Simulation summary

- Ta3B2S (P63/mmc): GGA-PBEsol lowest optical phonon at the zone centre (negative if imaginary) 60.58 cm⁻¹, resistivity from phonons at 300 K (in the basal plane) 22.21 μΩ cm, resistivity from phonons at 300 K (along c) 24.92 μΩ cm, electron-phonon coupling constant λ 0.483, electrons' mean free path at 300 K 6.955 nm
- ZnGeN2 (zinc germanium dinitride) (I-42d): evGW0@r²SCAN calculated smallest direct gap 3.169 eV [experimental value: ZnGeN2 (Pna21): band gap 3.2 eV (powder, diffuse reflectance at room temperature)]
- ScPtAs (F-43m): TM calculated band gap 0.00 eV
- α-tungstic oxide (P4/ncc), +1.5% [110] uniaxial strain: GGA-PBEsol volume 13.9 Å³/atom [experimental value: unstrained WO3 (P4/ncc): volume 13.74 Å³/atom (diffraction)]
- CdZn4Te5 (P3m1): r²SCAN (remark: without LO-TO splitting) highest zone-center phonon 200 cm-1
- Ba2CaAl (P4mm): MACE-MPA-0 (machine-learned potential) shear modulus (Hill average) 9.60 GPa, Young's modulus (Hill average) 23.80 GPa, elastic constant C11 29.45 GPa, elastic constant C12 6.18 GPa, elastic constant C13 11.26 GPa, elastic constant C33 21.36 GPa
- CaYSe2 (P4/mmm): r²SCAN volume 24.7 Å³/atom
- BeHgPb2As4 (I-42m): PET-MAD-S 1.6 (machine-learned potential) shear modulus (Hill average) 27.51 GPa, Young's modulus (Hill average) 70.61 GPa, elastic constant C11 82.22 GPa, elastic constant C12 43.08 GPa, elastic constant C13 41.23 GPa, elastic constant C33 74.42 GPa
- Hg2ZnSeTe2 (I-4m2): LAK formation energy -0.22 eV/atom
- InAl4SbAs4 (Imm2), at 6 GPa: r²SCAN+D4 volume 23.0 Å³/atom
- InGa4Sb3Te3 (Pmm2): PET-OMat-S (machine-learned potential) volume 33.3 Å³/atom
- InB4P4Sb (Imm2): GGA-PBEsol calculated band gap 0.00 eV
- ordered In0.2Ga0.8N (I-4): PET-OMAD-S (machine-learned potential) shear modulus (Hill average) 83.51 GPa, Young's modulus (Hill average) 214.9 GPa, elastic constant C11 258.4 GPa, elastic constant C12 110.5 GPa, elastic constant C13 134.4 GPa, elastic constant C33 238.2 GPa
- InGa4AlN6 (P3m1): GGA-PBEsol transverse speed of sound in a polycrystal 3.993 km/s, elastic Debye temperature 580.5 K
- La2Al3C (Imm2): r²SCAN density of states within about 0.2 eV of the Fermi level 0.437 states/eV per atom
- CdHg5Te6 (P3m1), -0.8% [0001] uniaxial strain: r²SCAN volume 35.4 Å³/atom
- RbKSc2S4 (P-6m2): PET-OMAD-S (machine-learned potential) shear modulus (Hill average) 31.74 GPa, Young's modulus (Hill average) 78.96 GPa, elastic constant C11 93.27 GPa, elastic constant C12 30.70 GPa, elastic constant C13 28.73 GPa, elastic constant C33 99.65 GPa
- Y2RuCoZn (Imm2): GGA-PBEsol lowest optical phonon at the zone centre (negative if imaginary) 113.8 cm⁻¹
- Cd5SeTe4 (I-4): PBE0-1/3 calculated band gap 2.55 eV [experimental value: Cd5SeTe4 (alloy, F-43m): band gap 1.43 eV (photoluminescence)]
- TaSi (P213): GGA-PBEsol density of states within about 0.2 eV of the Fermi level 0.331 states/eV per atom, shear modulus (Hill average) 105.6 GPa, Young's modulus (Hill average) 270.6 GPa, elastic constant C11 379.9 GPa, elastic constant C12 118.5 GPa, elastic constant C44 91.59 GPa
- Ti2SiGeTe2 (P-4m2): GGA-PBEsol density of states within about 0.4 eV of the Fermi level 0.336 states/eV per atom, highest zone-centre vibration of the computed cell 341.7 cm⁻¹, energy of mixing from TiGeTe and TiSiTe in the P4/nmm structure 7.953 meV/atom
- CoLi7 (I4/mmm): r²SCAN volume 18.0 Å³/atom
- ordered Ba0.5Sr0.5Mg2 (Imm2): r²SCAN density of states within about 0.2 eV of the Fermi level 0.801 states/eV per atom, Drude plasma energy (mean over directions) 3.206 eV, resistivity times mean free path, ρλ (mean over directions) 22.68 10⁻¹⁶ Ω m²
- CuPtF6 (R-3), +2% [0001] uniaxial strain: GGA-PBEsol lowest optical phonon at the zone centre (negative if imaginary) 117.6 cm⁻¹